r2SCAN run on O4RuW(001) surface (space group P-42_1m), slab thickness = 17.0 Å finished: EA = 5.46 eV
rVV10 run on Ge4S2SeTe (space group Pm) finished: atomic volume = 25.0 Å³ per atom
revPBE run on AlAs3GaIn(11-20) surface (space group P3m1), slab thickness = 8.2 Å finished: EA = 3.68 eV
PBE+D3(BJ) run on MoReS4 (space group Pmma), neutral rhenium antisite on the molybdenum site (Re_Mo), 24-atom host supercell finished: avg. 1NN radial relaxation around the defect (+ outward, − inward) = -0.009 Å, maximum host-atom displacement Δr_max = 0.087 Å
HSE06 run on MgZnO2 (space group P3m1), (11-20) surface, 9.8 Å film finished: calculated min. direct gap = 3.769 eV; vs experiment: MgZnO2 (alloy, P63mc): band gap 4.5 eV (film)
LDA run on SSeZn2(11-20) surface (space group R3m), slab thickness = 3.9 Å finished: EA = 3.22 eV
SCAN run on Ca3Si8Sr (space group C222) (remark: doubtful: it includes the strain energy of another functional's geometry) finished: E_mix (ref. SrSi2 and CaSi2, both I41/amd) = 5.510 meV/atom
LDA run on S3SeSnW (space group P3m1), bromine incorporated on the selenium sublattice (Br_Se), 1 out of 4 (remark: doubtful) finished: total spin moment m_s of the cell = 0.115 μB, largest on-site spin moment = 0.031 μB